PET-OMat-S (machine-learned potential) gives InGaAlN₃ [No. 8] (-1.5% isotropic strain within the (001) plane) a volume of 12.4 Å³ per atom.

PBE+D3 predicts that AlB₅P₆ [No. 38] has a density of states within about 0.4 eV of the Fermi level of 0.045 states/eV per atom.

PBE+U predicts that NaFe₃O₂F₆ [No. 14] has a net moment of 0.00 μB per atom.

r2SCAN gives HfWSi₄ [No. 12] (remark: doubtful: it includes the strain energy of another functional's geometry) an energy of formation of -0.28 eV per atom.

LDA predicts that GeSi7 [Amm2] (+1% biaxial strain in the (100) plane) has a hole mass (harmonic mean over directions) of 0.203 m_e, an energy relative to the unstrained cell of 2.675 meV/atom and a mean in-plane stress, positive in tension of 2.106 GPa.

PET-OMAD-S (machine-learned potential) predicts that NbP [P-6m2] (remark: without LO-TO splitting) has a top optical phonon of 364 cm⁻¹. In the lab, NbP (non-centrosymmetric body-centred tetragonal (NbAs type), I41md) shows a highest zone-centre phonon of 389.2 cm⁻¹ (single crystal, 300 K, polarized micro-Raman).

PBE gives Si₂GeO₆ [No. 21] (-2% isotropic strain within the (001) plane) (remark: doubtful) a hole mass (harmonic mean over directions) of 2.480 m_e.

MACE-MPA-0 (machine-learned potential) gives Pb₂PdO₃ [No. 71] a volume of 16.1 Å³ per atom.

PBE+D3(BJ) gives CdHgZn2Te4 [Cm] (+1% uniaxial strain along [010]) a calculated smallest direct gap of 0.363 eV.

r2SCAN gives PbSnO₂S [No. 107] a calculated band gap of 0.00 eV.

r²SCAN+D3(BJ)-ATM predicts that ScAlN₂ [No. 166] has a volume of 9.7 Å³ per atom.

PBE+U gives Rb₂EuTa₂O₇ [No. 63] a lattice constant a of 22.91 Å, a lattice constant b of 5.708 Å and a lattice constant c of 5.706 Å.